Simulation summary

With PET-OMAD-S+D3(BJ) (machine-learned potential), we obtain for Na2O (space group Fd-3m) (ε_biax = -2% in the (111) plane) an average volume per atom of 39.3 Å³ per atom. When unstrained Na2O (Fm-3m) is measured, the volume is 14.25 Å³/atom (diffraction).

Calculations on Ag2PbGeO4 (space group I222) with PBEsol yield an average volume per atom of 14.5 Å³ per atom.

Calculations on GaFeY (space group P4/nmm) (ε_biax = -2% in the (110) plane) with PET-OMAD-S (machine-learned potential) yield an average volume per atom of 17.8 Å³ per atom.

With r2SCAN+D3(BJ), we obtain for CS2 (space group P4_2/mnm) (at 1.5 GPa) an average volume per atom of 22.9 Å³ per atom.

Calculations on SrBeSi (space group Pnma) with PBEsol yield an average volume per atom of 21.8 Å³ per atom.

With r2SCAN+SOC, we obtain for MoP2 (space group C2/m) (ε_[001] = +1.2%, uniaxial) an average volume per atom of 14.7 Å³ per atom.

Calculations on CrZr3Se8 (space group P-3m1) with rev-vdW-DF2 yield an average volume per atom of 23.7 Å³ per atom.

Calculations on Li9NS3 (space group Pm-3m) with PBEsol yield an average volume per atom of 12.5 Å³ per atom.

With SOGGA, we obtain for 4H-Ge (space group P63/mmc) (+1% uniaxial strain along [0001]) an average volume per atom of 22.6 Å³ per atom. Experimentally, unstrained Ge (Fd-3m) has a volume of 22.64 Å³/atom (298 K, diffraction).

With PBEsol, we obtain for MoCuSe4 (space group P-1) (ordered P-1 structure with 0% unlike-atom pairs) an average volume per atom of 19.4 Å³ per atom.

Calculations on B6NP4As (space group P3m1) (at 5 GPa) with PET-MAD-S 1.6 (machine-learned potential) yield an average volume per atom of 10.8 Å³ per atom.

Calculations on Ti2ZrN3 (space group I4/mmm) (ε_[110] = -2.25%, uniaxial) with r²SCAN yield an average volume per atom of 10.4 Å³ per atom.

Calculations on Mn2Fe3Co2 (space group I4mm) with MEAM (force field) yield an average volume per atom of 11.7 Å³ per atom.

With MEAM (force field), we obtain for PdV4 (space group Fmmm) (at 4 GPa) an average volume per atom of 13.8 Å³ per atom.

Calculations on AlAgS2 (space group P-4m2) with PBEsol yield an average volume per atom of 20.7 Å³ per atom. Experimentally, AlAgS2 (P3m1) has a volume of 18.14 Å³/atom (diffraction).

With r²SCAN, we obtain for AlPtSr2 (space group R3m) (ε_biax = +1.2% in the (0001) plane) an average volume per atom of 34.6 Å³ per atom.